{"compound": "zinc(II) sulfide", "space_group": "P3m1", "system": "-3% (0001) biaxial strain", "method": "PET-OMAD-S+D3(BJ) (machine-learned potential)", "volume [Å³/atom]": 18, "lab value": "unstrained ZnS (P63mc): volume 19.81 Å³/atom (diffraction)"}
{"compound": "CuAlTi2O6 (copper aluminum titanium oxide)", "space_group": "R3", "method": "AM05", "remark": "doubtful", "electron effective mass [m_e]": 3.09}
{"compound": "In3AlB2N6", "space_group": "Amm2", "method": "DFT-LDA", "remark": "doubtful: it includes the strain energy of another functional's geometry", "formation energy [eV/atom]": -0.3}
{"compound": "strontium titanium oxide", "space_group": "R3m", "system": "keeping the BaTiO3 lattice", "method": "GGA-PBEsol", "mean distance to the nearest neighbour [Å]": 2.040, "mean distance from the Sr site to its 12 nearest neighbours [Å]": 2.833}
{"compound": "InAg3O2 (indium silver oxide)", "space_group": "Cmce", "system": "ε_biax = -1.5% in the (100) plane, all other strains zero", "method": "PBE+D3(BJ)", "density of states within about 0.4 eV of the Fermi level [states/eV per atom]": 0.133}
{"compound": "SnGe3O8", "space_group": "Cmmm", "method": "GGA-PBEsol", "volume [Å³/atom]": 10}
{"compound": "Ge2ScGaTe5", "space_group": "P3m1", "method": "rev-vdW-DF2", "volume [Å³/atom]": 28}
{"compound": "Hf2SnGeO8", "space_group": "Immm", "system": "+2.4% uniaxial deformation along [100], cell otherwise fixed", "method": "GGA-PBEsol", "energy relative to the unstrained cell [meV/atom]": 8.795, "uniaxial stress, positive in tension [GPa]": 10.35}
{"compound": "InAl3As4 (indium aluminum arsenide)", "space_group": "Cm", "system": "under uniaxial strain of +2% in the [001] direction", "method": "SevenNet-l3i5+D3(BJ) (machine-learned potential)", "energy relative to the unstrained cell [meV/atom]": 2.348, "uniaxial stress, positive in tension [GPa]": 1.565}
{"compound": "β-magnesium arsenide", "method": "PET-OMAD-S (machine-learned potential)", "formation energy [eV/atom]": -0.6, "lab value": "Mg3As2 (phase not stated): formation enthalpy -0.77 eV/atom (298 K)"}
{"compound": "Al6As5Sb", "space_group": "P3m1", "system": "+0.5% (0001) biaxial strain", "method": "GGA-PBE", "hole mass (harmonic mean over directions) [m_e]": 0.273, "energy relative to the unstrained cell [meV/atom]": 0.524, "mean in-plane stress, positive in tension [GPa]": 0.703}
{"compound": "rock-salt BaS", "space_group": "Fm-3m", "method": "WC", "volume [Å³/atom]": 32, "lab value": "volume 32.58 Å³/atom (diffraction)"}
{"compound": "gallium sesquisulfide", "system": "free-standing 2D crystal", "method": "SCAN", "electron affinity [eV]": 6.1}
{"compound": "magnesium dichloride", "space_group": "P42/mnm", "system": "-2% (001) biaxial strain", "method": "GGA-PBE", "remark": "without LO-TO splitting", "highest zone-center phonon [cm-1]": 298}
{"compound": "CsRbLu2Se4 (cesium rubidium lutetium selenide)", "space_group": "P-1", "system": "P-1 atomic arrangement", "method": "GGA-PBE", "volume [Å³/atom]": 31}
{"compound": "AlBAsSb", "space_group": "R3m", "method": "r2SCAN+rVV10", "volume [Å³/atom]": 19}